Task: estimate the r²SCAN result for BaSr3Cl4I4 (space group I4mm).
Answer: volume 36.9 A^3/atom

Q: What does SevenNet-l3i5 (machine-learned potential) give for In2Na2Se3Te (space group C2)?
A: The volume is 33.7 A^3/atom.

Task: estimate the GGA-PBEsol result for cubic Cu3N ((110) plane strained biaxially by +1.6%).
Answer: volume 13.6 A^3/atom
Experimentally, unstrained Cu3N (Pm-3m) has a volume of 13.87 Å³/atom (diffraction).

Task: estimate the GGA-PBEsol result for CaAg2Ga3 (space group P6/mmm).
Answer: volume 18.8 A^3/atom

Task: estimate the r2SCAN-L result for GaBNP (space group P3m1) (at 4 GPa).
Answer: volume 11.6 A^3/atom

Q: What does PBEsol+D3(BJ)+U give for chalcopyrite AlCuS2 (+1% strain applied along the [001] axis)?
A: The volume is 17.6 A^3/atom.
Experimentally, unstrained AlCuS2 (I-42d) has a volume of 18.57 Å³/atom (diffraction).

Q: What does PET-MAD-S 1.6 (machine-learned potential) give for GeLi2PbS3Se (space group Cm) ((010) plane strained biaxially by +2%)?
A: The volume is 22.4 A^3/atom.

Task: estimate the r²SCAN result for ordered Zr3In0.5Ga0.5 (space group Pm-3).
Answer: volume 21.7 A^3/atom

Q: What does r²SCAN give for As2CaCs2Mg (space group P-4m2)?
A: The volume is 34.0 A^3/atom.

Task: estimate the MACE-MPA-0 (machine-learned potential) result for B2Al2N3As (space group Cmm2).
Answer: volume 10.5 A^3/atom

Q: What does HSE give for Al2Mg2NiPd3 (space group I4mm)?
A: The volume is 14.6 A^3/atom.

Q: What does PET-OMAD-S (machine-learned potential) give for BiGaO3 (space group Pcca) (-1.2% strain applied along the [001] axis)?
A: The volume is 13.8 A^3/atom.

Task: estimate the BEEF-vdW result for HfZr2Ag (space group P4/mmm).
Answer: volume 21.8 A^3/atom

Task: estimate the PET-OMAD-S (machine-learned potential) result for Al3Sc2Zn (space group P63/mmc).
Answer: volume 17.4 A^3/atom

Q: What does r2SCAN+rVV10 give for CaF6Mn (space group R-3m)?
A: The volume is 11.3 A^3/atom.

Task: estimate the PET-OMat-S (machine-learned potential) result for Nb4Ru (space group R-3m).
Answer: volume 17.3 A^3/atom

Task: estimate the MS-B86bl result for BaGa2In2Mg4Sr (space group Amm2).
Answer: volume 27.5 A^3/atom

Q: What does SevenNet-l3i5 (machine-learned potential) give for AgBaSbSe3 (space group P21/m)?
A: The volume is 28.8 A^3/atom.

Q: What does r²SCAN give for Ba3O4S5Sc2Zr (space group P1)?
A: The volume is 20.7 A^3/atom.

Q: What does DFT-LDA give for GeO2 (space group I41/amd)?
A: The volume is 10.5 A^3/atom.
When GeO2 (P42/mnm) is measured, the volume is 9.22 Å³/atom (diffraction).

Q: What does GGA-PBEsol give for GaIn3S4Te2 (space group P1)?
A: The volume is 28.7 A^3/atom.

Q: What does HSEsol give for FePdZr2 (space group P4/mmm) (remark: doubtful)?
A: The volume is 17.6 A^3/atom.

Q: What does SevenNet-0 (machine-learned potential) give for Ge4MoTi (space group Cmmm)?
A: The volume is 15.9 A^3/atom.

Task: estimate the DFT-LDA result for AsCdP3Si2Zn (space group P1).
Answer: volume 20.1 A^3/atom

Q: What does HISS give for OS7Si4 (space group P1)?
A: The volume is 21.3 A^3/atom.

Task: estimate the PET-OMAD-S (machine-learned potential) result for CaGePRh2 (space group I4mm).
Answer: volume 16.4 A^3/atom

Task: estimate the r²SCAN result for Ti3MoCuNi (space group I4/mmm) (+1% biaxial strain in the (110) plane).
Answer: volume 14.6 A^3/atom

Task: estimate the r²SCAN result for ordered SnS0.4Se0.6 (space group I4/mmm).
Answer: volume 26.1 A^3/atom

Task: estimate the GGA-PBEsol result for ordered Si0.1Ge0.9 (space group I-4m2) (+1.6% strain applied along the [110] axis).
Answer: volume 22.7 A^3/atom

Q: What does optB88-vdW give for AgSe (space group C2/m) (remark: doubtful: it relaxed to a cell whose proportions differ from the given one's by over 8%)?
A: The volume is 21.4 A^3/atom.

Q: What does r²SCAN give for LuScO2S (space group P4mm)?
A: The volume is 16.6 A^3/atom.

Task: estimate the r²SCAN result for TaTi2AlB (space group P4/mmm).
Answer: volume 15.6 A^3/atom